Computed values

| Crystal | Symmetry | Case | Method | Cell volume per atom [Å3/atom] | observed |
|---|---|---|---|---|---|
| CsInZr2O6 | C2/m | - | r²SCAN+rVV10 | 17.0 | - |
| Ca2PtGaC6 | P-6m2, No. 187 | - | DFT-r2SCAN | 13.8 | - |
| AcIrGaSn2 | P4/nmm, No. 129 | spin polarisation off | DFT-r2SCAN | 24.2 | - |
| delafossite CuAlO2 | R-3m | - | r²SCAN+rVV10 | 9.8 | volume = 10.04 Å³/atom (diffraction) |
| Y2CoGa | Fm-3m, No. 225 | - | DFT-r2SCAN | 21.5 | - |
| LaIrAs | I4_1md, No. 109 | - | r²SCAN+rVV10 | 21.9 | - |
| ReMn2Ni3 | P4/mmm, No. 123 | - | DFT-PBE | 12.2 | - |
| BaSeS | P-1, No. 2 | - | r²SCAN+rVV10 | 31.1 | - |
| LiTl2InCl6 | I4/m, No. 87 | - | r²SCAN+rVV10 | 24.9 | - |
| Pt2Ga2Sn | P6_3/mmc, No. 194 | - | DFT-r2SCAN | 18.5 | - |
| LiMgFe4P4 | P-3m1, No. 164 | - | DFT-r2SCAN | 15.8 | - |
| CaSn2N2 | P-3m1, No. 164 | - | r²SCAN+rVV10 | 17.7 | - |
| CaSc2S4 | Fd-3m, No. 227 | - | DFT-r2SCAN | 23.9 | CaSc2S4 (Pnma): volume = 20.63 Å³/atom (diffraction) |
| K2VO2(PO4) | P2_1/c, No. 14 | - | DFT-r2SCAN | 16.2 | volume = 16.20 Å³/atom (296 K, diffraction) |
| NiS2 | Fd-3m, No. 227 | - | r²SCAN+rVV10 | 16.9 | NiS2 (Pa-3): volume = 15.24 Å³/atom (135 K, diffraction) |
| RuTeS | P213 | - | r²SCAN+rVV10 | 18.3 | - |